Cu2ZnSnSeTe3 (Cm), +2% biaxial strain in the (001) plane | r2SCAN (remark: without LO-TO splitting) | highest-frequency Γ mode without LO–TO splitting: 197 cm-1
MnP-type vanadium monosulfide, sheared by +0.75% between the [001] and [100] axes | PET-OMAD-S (machine-learned potential) (remark: without LO-TO splitting) | highest-frequency Γ mode without LO–TO splitting: 402 cm-1
NbRhCu4 (No. 216), at 6 gigapascals | HSE06 (remark: without LO-TO splitting) | highest-frequency Γ mode without LO–TO splitting: 400 cm-1
Mg2Y3Sc (P4/mmm) | HSE06 (remark: without LO-TO splitting) | highest-frequency Γ mode without LO–TO splitting: 219 cm-1
CuHg2GaSe4 (I-4), +1.5% shear strain between [110] and [001] | r2SCAN (remark: without LO-TO splitting) | highest-frequency Γ mode without LO–TO splitting: 239 cm-1
Ba2BiTaO6 (No. 12) | PBEsol (remark: without LO-TO splitting) | highest-frequency Γ mode without LO–TO splitting: 759 cm-1
CsHSe (No. 107) | rev-vdW-DF2 (remark: without LO-TO splitting) | highest-frequency Γ mode without LO–TO splitting: 2303 cm-1
Pd2Cu2InSn (No. 107) | r2SCAN (remark: without LO-TO splitting) | highest-frequency Γ mode without LO–TO splitting: 202 cm-1
KrH2 (No. 136) | BEEF-vdW (remark: without LO-TO splitting) | highest-frequency Γ mode without LO–TO splitting: 4457 cm-1
Rb2KAlF6 (No. 164) | PBEsol (remark: without LO-TO splitting) | highest-frequency Γ mode without LO–TO splitting: 578 cm-1
hexagonal mercury(II) oxide, uniaxial strain ∥ [0001]: +1.6% | rVV10 (remark: without LO-TO splitting) | highest-frequency Γ mode without LO–TO splitting: 531 cm-1
ordered Hf1.5Zr0.5N (No. 38), lattice fixed to that of ZrTi3N2 | r2SCAN (remark: without LO-TO splitting) | highest-frequency Γ mode without LO–TO splitting: 773 cm-1
ordered In0.5Al0.5P (No. 160), +3% biaxial strain parallel to (11-20), zero out-of-plane strain | r2SCAN (remark: without LO-TO splitting) | highest-frequency Γ mode without LO–TO splitting: 413 cm-1
Al3AsSb2 (No. 156) | r2SCAN (remark: without LO-TO splitting) | highest-frequency Γ mode without LO–TO splitting: 361 cm-1
MgScSn2 (No. 123) | HISS (remark: without LO-TO splitting) | highest-frequency Γ mode without LO–TO splitting: 225 cm-1
tetradymite-type Bi2Te2Se, sheared by +1.8% between the [11-20] and [1-100] axes | HSE06+D3(BJ) (remark: without LO-TO splitting) | highest-frequency Γ mode without LO–TO splitting: 162 cm-1 [experiment: unstrained Bi2Te2Se (R-3m): highest zone-centre phonon 154.7 cm⁻¹ (4 K, Raman scattering)]
aluminum antimonide (AlSb) (No. 136) | MACE-MPA-0+D3(BJ) (machine-learned potential) (remark: without LO-TO splitting) | highest-frequency Γ mode without LO–TO splitting: 310 cm-1 [experiment: AlSb (F-43m): highest zone-centre phonon 319 cm⁻¹ (infrared reststrahlen reflectivity)]
MgZn2In2O6 (R3m), -1% biaxial strain in the (11-20) plane | PBEsol (remark: without LO-TO splitting) | highest-frequency Γ mode without LO–TO splitting: 697 cm-1
tantalum phosphide (TaP) (No. 109), +0.8% equibiaxial strain in (001) | r2SCAN (remark: without LO-TO splitting) | highest-frequency Γ mode without LO–TO splitting: 409 cm-1 [experiment: unstrained TaP (I41md): highest zone-centre phonon 411 cm⁻¹ (single crystal, Raman at room temperature)]
YNiB2 (No. 38), uniaxial strain ∥ [100]: +1.5% | HSEsol (remark: without LO-TO splitting) | highest-frequency Γ mode without LO–TO splitting: 1036 cm-1
monoclinic HfO2 (P21/c), -1% biaxial strain in the (010) plane | r2SCAN (remark: without LO-TO splitting) | highest-frequency Γ mode without LO–TO splitting: 781 cm-1 [experiment: unstrained HfO2 (monoclinic, P21/c): highest zone-centre phonon 774 cm⁻¹ (highest Raman-active mode, Raman spectroscopy)]
Hf2Co (No. 140) | HSE06 (remark: without LO-TO splitting) | highest-frequency Γ mode without LO–TO splitting: 227 cm-1
kotulskite (PdTe) (P63/mmc), +1% biaxial strain in the (0001) plane, other dimensions held | HSE06 (remark: without LO-TO splitting) | highest-frequency Γ mode without LO–TO splitting: 178 cm-1
MgSi2 (No. 166) | r2SCAN (remark: without LO-TO splitting) | highest-frequency Γ mode without LO–TO splitting: 451 cm-1
LaZrCo2Si2 (P-3m1) | SevenNet-l3i5 (machine-learned potential) (remark: without LO-TO splitting) | highest-frequency Γ mode without LO–TO splitting: 305 cm-1
Ti2VSi3 (No. 38), +1.6% biaxial strain parallel to (100), zero out-of-plane strain | PBEsol (remark: without LO-TO splitting) | highest-frequency Γ mode without LO–TO splitting: 391 cm-1
Cs2MoF5 (No. 123) | HSE06 (remark: not the ground state; without LO-TO splitting) | highest-frequency Γ mode without LO–TO splitting: 507 cm-1
CNH6F (R3m), +1.5% biaxial strain in the (0001) plane, other dimensions held | HSE06+D3 (remark: without LO-TO splitting) | highest-frequency Γ mode without LO–TO splitting: 3156 cm-1
silicon disulfide (SiS2) (No. 33), +1.5% equibiaxial strain in (001) | r2SCAN (remark: without LO-TO splitting) | highest-frequency Γ mode without LO–TO splitting: 568 cm-1 [experiment: unstrained SiS2 (bulk chain structure of edge-sharing tetrahedra, Ibam): highest zone-centre phonon 630 cm⁻¹ (Raman)]
Sr2Ir2AlSi (No. 99), -1.5% equibiaxial strain in (001) | HSE12 (remark: without LO-TO splitting) | highest-frequency Γ mode without LO–TO splitting: 384 cm-1
RbHS (R3m), at 3 GPa | PBEsol (remark: without LO-TO splitting) | highest-frequency Γ mode without LO–TO splitting: 2584 cm-1
SrMg5P4 (No. 164) | SG4 (remark: without LO-TO splitting) | highest-frequency Γ mode without LO–TO splitting: 347 cm-1